Simulation summary

- Th2GeO6 (I41/acd): r2SCAN formation energy per atom -3.39 eV/atom
- Rb2LiUH6 (No. 225): r2SCAN B0 18 GPa
- K4Nb2S11 (No. 5): HSE06 computed band gap 2.38 eV
- Ba(OH)2·H2O (No. 26): r2SCAN+rVV10 volumetric mass density 3.79 g/cm3, energy relative to competing phases -3 meV per atom, atomization energy per atom 4.17 eV/atom; vs experiment: Ba(OH)2(H2O) (phase not stated): density = 3.743 g/cm³ (powder, relative density)
- MnW2O7 (No. 148): r2SCAN volume 19.8 Å³ per atom
- A15 Cr3Si: r2SCAN site magnetic moment (max.) 1.01 Bohr magnetons, magnetisation μ0M 0.00 T, spin polarization ratio at the Fermi energy (absolute value) 0.0 %, energy of the lowest non-ferromagnetic order relative to the ferromagnetic state -8 meV per magnetic atom
- α-VO(SO4): r2SCAN+U fit to orders, mean field mean-field estimate of the Curie point from Jij fitted to spin-configuration energies 9 K
- Ba2GdNiO6 (No. 225): r2SCAN+U site magnetic moment (max.) 6.80 Bohr magnetons, magnetisation μ0M 0.08 T, spin polarization ratio at the Fermi energy (absolute value) 100 %, energy of the lowest non-ferromagnetic order relative to the ferromagnetic state -13 meV per magnetic atom
- CsFeO2 (No. 19): r2SCAN+rVV10 site magnetic moment (max.) 3.47 Bohr magnetons, magnetisation μ0M 0.00 T, energy of the lowest non-ferromagnetic order relative to the ferromagnetic state -499 meV per magnetic atom; vs experiment: CsFeO2 (Pbca): ordered moment = 3.9 μB (for Fe, neutron powder diffraction)
- CuPS3 (No. 21): HSEsol formation energy per atom -0.30 eV/atom
- LuCo2Al (Fm-3m): LDA formation energy per atom -0.43 eV/atom
- Na2PdH3 (No. 71): r2SCANh computed band gap 0.58 eV